Simulation summary

Task: estimate the DFT (LDA) result for RuGe in Pm-3m (-2.4% uniaxial strain along [001]).
Answer: energy relative to the unstrained cell 9.995 meV/atom and uniaxial stress, positive in tension -10.09 GPa

Task: estimate the DFT-PBEsol result for AlInPSb in R3m, no. 160 (biaxial ε∥ = -2%, (0001) plane).
Answer: volume 26.4 Å³/atom

Q: What does RPBE give for MnNiPbRh in F4̄3m, no. 216?
A: The formation energy is 0.04 eV/atom.

Task: estimate the DFT-PBE result for a freestanding sheet of SSeW.
Answer: hole mass (harmonic mean over directions) 0.463 m_e

Q: What does SevenNet-l3i5 (machine-learned potential) give for Cr₂Ge₆Ti in C222, no. 21?
A: The shear modulus (Hill average) is 51.87 GPa, the Young's modulus (Hill average) is 135.9 GPa, the Poisson's ratio (Hill average) is 0.310, the longitudinal speed of sound in a polycrystal is 5.074 km/s, the transverse speed of sound in a polycrystal is 2.663 km/s and the elastic Debye temperature is 360.9 K.

Q: What does HSE06@PBE give for KNbO₂S in P4mm, no. 99?
A: The calculated band gap is 3.08 eV.

Q: What does DFT-PBEsol give for KCa4AsO3 in P-6m2 (-2% biaxial strain in the (10-10) plane)?
A: The mean electron effective mass is 0.38 m_e.

Q: What does DFT-PBEsol give for HfPdSi2 in Pmc21?
A: The density is 8.939 g/cm³, the mean distance to the nearest neighbour is 2.502 Å, the lattice constant a is 3.661 Å, the lattice constant b is 4.925 Å, the lattice constant c is 7.028 Å and the mean distance from the Hf site to its 7 nearest neighbours is 2.690 Å.

Task: estimate the rigid-ion Morse (force field) result for ZnGe3O7 in C2.
Answer: volume 11.3 Å³/atom

Q: What does WC give for GaInN₂ in R3̄m, no. 166?
A: The calculated smallest direct gap is 0.605 eV.
In experiments on In0.5Ga0.5N (alloy, wurtzite, P63mc), the band gap is 1.75 eV (film, 295 K, optical absorption).

Q: What does DFT-PBE give for AuInO in Cmme, no. 67?
A: The longest distance from In to its first shell of neighbours is 2.403 Å.

Task: estimate the DFT (LDA) result for ClPSc₂ in Fmmm, no. 69 (external pressure of 3 GPa).
Answer: density of states within about 0.2 eV of the Fermi level 0.577 states/eV per atom

Q: What does HSEsol give for HfMg₄N₈Si₂Sn in P1, no. 1?
A: The calculated band gap is 3.55 eV.

Q: What does DFT-PBEsol give for In2GaSb3 in Cm?
A: The calculated band gap is 0.00 eV.

Task: estimate the DFT-PBEsol result for BST50 (BaSrTi₂O₆) in Fm3̄m, no. 225.
Answer: volume 12.2 Å³/atom

Task: estimate the DFT (r2SCAN) result for strontium iron niobate (Sr₂FeNbO₆) in P4/mmm, no. 123.
Answer: formation energy -2.87 eV/atom